Simulation summary

Formula; Space group; System; Functional; Remark; Result; measured
I6Li2Ti; P-31m, trigonal; -; vdW-DF-C09; -; theoretical smallest direct gap 0.613 eV; -
ordered Nb0.3Ta0.7; C2/m, monoclinic; -; r2SCAN meta-GGA; -; N(E) within ~0.2 eV of E_F 1.365 states/eV per atom; -
ordered Ga0.375Al0.625As0.375Sb0.625; R3m, rhombohedral; -; r²SCAN0+SOC; -; V/N 26.3 A^3/atom; -
Au5Co; P4/mmm, tetragonal; under biaxial strain of +1.5% in the (001) plane; r²SCAN+rVV10; doubtful: the run may have ended in a false, metastable or unconverged electronic or spin state; total magnetic moment per atom 0.33 μB/atom; -
Co3Ge4Pt; C2/m, monoclinic; -; SevenNet-0 (machine-learned potential); -; lowest Γ-point phonon frequency excluding acoustic modes (imaginary reported as negative) 52.17 1/cm; -
Cd5PRu6; Immm, orthorhombic; -; PBEsol+DMFT; -; "maximum long-time d-shell magnetic moment in the paramagnetic phase 0.456 μ_B; maximum instantaneous local moment of a d shell 1.581 μ_B; QP mass enhancement 1.397"; -
Ag3LaYZn; Cm, monoclinic; under biaxial strain of +2% in the (100) plane; r2SCAN meta-GGA; -; "cell length a 10.78 Å; unit cell dimension b 4.753 Å; unit-cell parameter c 7.330 Å; crystal density 7.451 g/cc; mean nearest-neighbor separation 2.833 Å; shortest center-to-vertex distance in the Zn coordination polyhedron 2.633 Å"; -
ordered In0.8Al0.2P0.4Sb0.6; Imm2, orthorhombic; -; PET-MAD-S 1.6 (machine-learned potential); -; V/N 29.8 A^3/atom; -
MoN2Ta; Pmma, orthorhombic; -; HSE06 hybrid DFT; -; V/N 10.2 A^3/atom; -
C26H12F2N2O4; P2_1/c, monoclinic; pressurized to 1 GPa; SevenNet-0+D3(BJ) (machine-learned potential); doubtful: it relaxed to a cell whose proportions differ from the given one's by over 8%; V/N 9.4 A^3/atom; C26H12F2N2O4 (P21/c) at ambient pressure: volume = 10.64 Å³/atom (295 K, diffraction)
γ-TiAl; P4/mmm; -0.5% uniaxial strain along [001]; EAM (force field); -; V/N 16.7 A^3/atom; -
Nb2Rh2SbTl; I-42d, tetragonal; -; r2SCAN meta-GGA; -; Debye temperature Θ_D from the average sound velocity 307.8 K; -